compound  symmetry  case  functional  result  expt.
Na5Fe3O8  C2/m, #12  -  r2SCAN+U  formation enthalpy -1.6 eV atom⁻¹  -
Mn2Au  C2/c, #15  -  r²SCAN  highest magnetic moment on any atom 4.03 μ_B; saturation magnetisation μ_0M_s 0.01 T; magnitude of the spin polarisation of the Fermi-level density of states 6 %; ferromagnetic stabilization energy relative to the lowest competing magnetic order -248 meV per magnetic atom  Mn2Au (tetragonal I4/mmm): ordered moment 4 μB (for Mn, neutron powder diffraction)
KFeO3  Fd-3m, #227  double counting: following, kelvin: 600  PBEsol+DMFT at 600 K  magnetic-ion contribution to the states at the poorer edge of the DMFT gap (0 if there is no gap or a wide band sets it) 19 %  -
Zr3TaC2N2  R-3m, #166  -  r²SCAN  modulus of rigidity 181.8 GPa; Young's modulus (Y) 446 GPa  -
Ba2ErRuO6  Fm-3m  -  r²SCAN  mass density 7.39 g cm⁻³; decomposition energy ΔE_d (compound minus competing phases) -76 meV per atom  -
LaYSb  I4/mmm, #139  spin-restricted  r²SCAN  calculated E_gap 0.0 eV  -
YMnCo4  P6_3/mmc, #194  -  r²SCAN  mass density 7.35 g cm⁻³; cohesive energy of the solid 4.51 eV atom⁻¹; Fermi-level density of states 0.51 per eV per atom  -
Li2CuAs  F-43m  -  r²SCAN  mass density 4.84 g cm⁻³; decomposition energy ΔE_d (compound minus competing phases) 48 meV per atom; cohesive energy of the solid 3.02 eV atom⁻¹  -
CuCoF6  Imma, #74  -  r2SCAN+U  magnetization M 0.0 μB per atom  -
V3CoB2  Pmm2, #25  -  r²SCAN  mass density 6.42 g cm⁻³; decomposition energy ΔE_d (compound minus competing phases) 46 meV per atom; cohesive energy of the solid 5.80 eV atom⁻¹; Fermi-level density of states 0.48 per eV per atom  -
fergusonite LuNbO4  C2/c, #15  -  r2SCAN+rVV10  magnetization M 0.0 μB per atom  -
WMn2Co4Ge  I4_1/amd, #141  -  r²SCAN  mass density 10.22 g cm⁻³; cohesive energy of the solid 4.82 eV atom⁻¹; Fermi-level density of states 0.16 per eV per atom  -
Ba2N  R-3m, #166  -  anisotropic Eliashberg theory in PBEsol  superconducting critical temperature T_c (anisotropic Migdal–Eliashberg) 1.9 K  -
Y2Ga3  Cmcm, #63  -  r²SCAN  magnetization M 0.1 μB per atom  -
LuO(OH)  Pnma, #62  -  HSE06  cell volume per atom 9 Å3/atom  -
MgMnNi2  Fm-3m, #225  -  r²SCAN  calculated E_gap 0.0 eV  -
Na3LaBi2  P-3m1, #164  -  HSE06  calculated E_gap 0.8 eV  -
LiTlO2  Pmc2_1, #26  -  r²SCAN  cell volume per atom 14 Å3/atom  -
Mo3B4  Immm  -  r²SCAN  modulus of rigidity 191 GPa; Young's modulus (Y) 479 GPa  -
CoNi2Pt  I4/mmm, #139  -  r²SCAN  formation enthalpy -0.1 eV atom⁻¹  -
EuBe2As2  P-3m1, #164  -  r²SCAN  modulus of rigidity 49.3 GPa; Young's modulus (Y) 121 GPa  -
Hf4Ta3N8  R-3m, #166  -  r²SCAN  cell volume per atom 12 Å3/atom  -
ZnSc2Te4  Fd-3m  -  r2SCAN+rVV10  cell volume per atom 30 Å3/atom  -
Rb2FeCl5  P4/mmm, #123  -  r2SCAN+U  cell volume per atom 31 Å3/atom  -